First-principles data

1. TiHfS4, sheet, +2% biaxial strain in its plane: hybrid DFT (HSE06) E_vac − E_VBM 6.81 eV
2. LuF3 (P-3c1, #165), +3.6% uniaxial strain along [0001]: DFT-PBEsol (remark: doubtful) direction-averaged hole mass mh (harmonic mean) 3.106 m0, E_strain 7.865 meV/atom
3. HgCdMgSe3 (P3m1, #156): PBEsol+D3(BJ) calculated Eg (direct) 0.409 eV
4. Ga3AsSb2 (P3m1, #156), on the lattice of In3AsSb2: DFT-PBEsol calculated energy band gap 0.00 eV
5. Pb2ScKO6 (Amm2, #38): DFT-PBEsol (remark: doubtful) mean density of states in a window of roughly ±0.2 eV centred on EF 0.064 states/eV per atom
6. ε-GaTe (P-6m2, #187): DFT (LDA) average volume per atom 28.6 Å3/atom [measured: GaTe (C2/m): volume = 29.94 Å³/atom (diffraction)]
7. VTa2MoO8 (Cm, #8): DFT (r2SCAN) net spin moment 0.25 μB/atom
8. ZrPbO3 (P4mm, #99), -2% biaxial strain in the (001) plane: PET-MAD-S 1.6 (machine-learned potential) average volume per atom 14.4 Å3/atom [measured: unstrained ZrPbO3 (Pbam): volume = 14.25 Å³/atom (300 K, diffraction)]
9. VTi3Si3Ge (Pm), on the lattice of ZrTi3Si3Ge: DFT-PBEsol calculated energy band gap 0.00 eV
10. FeMoB2 (Pmc2_1, #26), +1% biaxial strain in the (100) plane: DFT-PBEsol net spin moment 0.36 μB/atom
11. TaSi3C4 (Cm), +1% biaxial strain in the (100) plane: DFT-PBE a-axis lattice constant 9.694 Å, lattice parameter b 2.616 Å, c lattice constant 7.238 Å, mass density 5.940 g cm⁻³, ⟨dNN⟩ 1.796 Å, shortest Ta–X distance (X in the first shell) 2.168 Å
12. Zn4CdMgO6 (Cm, #8): DFT-PBEsol shortest Zn–X distance (X in the first shell) 1.937 Å, distance from zinc to the furthest atom in its first coordination sphere 1.996 Å